{"formula": "CoP2O6", "sg": "P-31m", "case": "on the lattice of CoAs2O6", "xc": "WC", "max. atomic spin moment ms [Bohr magnetons]": 2.603}
{"formula": "trigonal zirconium titanium vanadium sulfide Zr2TiVS8", "sg": "P-3m1", "xc": "SCAN", "max. atomic spin moment ms [Bohr magnetons]": 1.241}
{"formula": "beta-O", "sg": "R-3m", "case": "-1% biaxial strain in the (0001) plane", "xc": "LDA", "max. atomic spin moment ms [Bohr magnetons]": 0.568, "strain energy per atom [meV per atom]": 0.218, "⟨σ∥⟩ (tension positive) [GPa]": -0.259}
{"formula": "trigonal barium cobalt chloride BaCo2Cl6", "sg": "P-31m", "xc": "TASK", "max. atomic spin moment ms [Bohr magnetons]": 2.615}
{"formula": "perovskite YCrO3", "case": "-0.8% [100] uniaxial strain", "observed": "unstrained YCrO3 (orthorhombic perovskite, Pnma): ordered moment = 3 μB (for Cr, neutron diffraction)", "xc": "HSE06", "remark": "not the ground state", "max. atomic spin moment ms [Bohr magnetons]": 2.838}
{"formula": "rhombohedral manganese zirconium oxide MnZrO3", "sg": "R3c", "case": "under biaxial strain of +1.5% in the (0001) plane", "xc": "MS2", "max. atomic spin moment ms [Bohr magnetons]": 4.449}
{"formula": "wolframite NiWO4", "case": "under biaxial strain of +2% in the (010) plane", "observed": "unstrained NiWO4 (P2/c): ordered moment = 2.25 μB (single crystal, for Ni, single-crystal neutron diffraction)", "xc": "r2SCAN", "max. atomic spin moment ms [Bohr magnetons]": 1.674, "50th-percentile optical transition energy [eV]": 5.706, "strain energy per atom [meV per atom]": 7.164, "⟨σ∥⟩ (tension positive) [GPa]": 5.566}
{"formula": "orthorhombic FePd3 intermetallic", "sg": "Pmmn", "case": "FM configuration", "observed": "FePd3 (Cu3Au type, Pm-3m): ordered moment = 2.72 μB (for Fe, ordered state)", "xc": "PBEsol", "max. atomic spin moment ms [Bohr magnetons]": 3.220, "D(E) averaged from about 0.4 eV below to about 0.4 eV above EF [states/eV per atom]": 0.817, "spin polarization near EF [%]": -39.53}